compound; symmetry; system; lab value; theory; remark; result
beta-Ge3N4; P6_3/m; -; "a = 8.028, c = 3.077 Å (β); Ge3N4 (rhombohedral, R-3): density = 5.25 g/cm³ (pycnometry)"; DFT-PBE; -; "a 8.129 Å; c-axis length 3.114 Å; calculated density 5.104 g cm⁻³; average nearest-neighbor distance 1.854 Å; minimum first-shell coordination distance d_min of Ge 1.852 Å; maximum distance from Ge to its first-shell neighbors 1.864 Å"
AlFe3O6; R3; under uniaxial strain of -1.6% in the [0001] direction; -; DFT-PBE; doubtful; electron effective mass 3.98 m_0
Ga6SbBi5; Cm; -3% uniaxial strain along [010]; -; rev-vdW-DF2; doubtful; DOS within ~0.4 eV of EF 0.106 states/eV per atom
PdPtSi; P-62m; -0.5% isotropic strain within the (0001) plane; -; SevenNet-l3i5 (machine-learned potential); -; min. optical phonon freq. at Γ (imag. as negative) 35.99 cm-1
Zr3Si3N8; R3; -; -; DFT-PBEsol; -; "a 9.186 Å; c-axis length 6.701 Å; calculated density 4.781 g cm⁻³; average nearest-neighbor distance 1.810 Å"
Hf3Si3N8; Pm; -; -; HSE06@PBE; -; calculated minimum vertical band gap 3.394 eV
GeV2C2Sn; P3m1; -; -; revPBE; -; calculated band-gap energy 0.00 eV
O3-type CoNaO2; -; under uniaxial strain of -3% in the [0001] direction; unstrained CoNaO2 (O3 three-layer trigonal, R-3m): a = 2.889, c = 15.609 Å (single crystal, hexagonal setting, single-crystal diffraction); DFT-PBEsol; -; "a 2.907 Å; c-axis length 14.92 Å; calculated density 5.196 g cm⁻³; average nearest-neighbor distance 2.014 Å; minimum first-shell coordination distance d_min of Na 2.282 Å; maximum distance from Na to its first-shell neighbors 2.282 Å"
rock-salt NaBr; Fm-3m; under uniaxial strain of +3% in the [001] direction; -; SevenNet-0 (machine-learned potential); -; min. optical phonon freq. at Γ (imag. as negative) 86.83 cm-1
pyrochlore Zr2Lu2O7; -; -; -; SevenNet-0 (machine-learned potential); -; volume 13.0 Å³/atom
Co5IrW2; Amm2; -; -; MACE-MPA-0 (machine-learned potential); -; min. optical phonon freq. at Γ (imag. as negative) 104.2 cm-1
MoSSe; P-6m2; -; MoSSe (P3m1): band gap = 1.96 eV (film, 1 layer, 13 K, scanning tunnelling spectroscopy); HSE06@PBE; -; calculated band-gap energy 1.19 eV
ZrHf3S4Se4; P3m1; +0.8% isotropic strain within the (0001) plane; -; PBE+D3(BJ); -; calculated band-gap energy 0.60 eV
InAl4Sb5; R3m; -; -; DFT-PBEsol; -; min. optical phonon freq. at Γ (imag. as negative) 29.81 cm-1
SnCs2F6; Fm-3m; -; -; GW (G0W0 from PBEsol); -; calculated minimum vertical band gap 9.800 eV
Ge9Si; I-4m2; -2.4% isotropic strain within the (001) plane; -; DFT-r2SCAN; -; volume 21.8 Å³/atom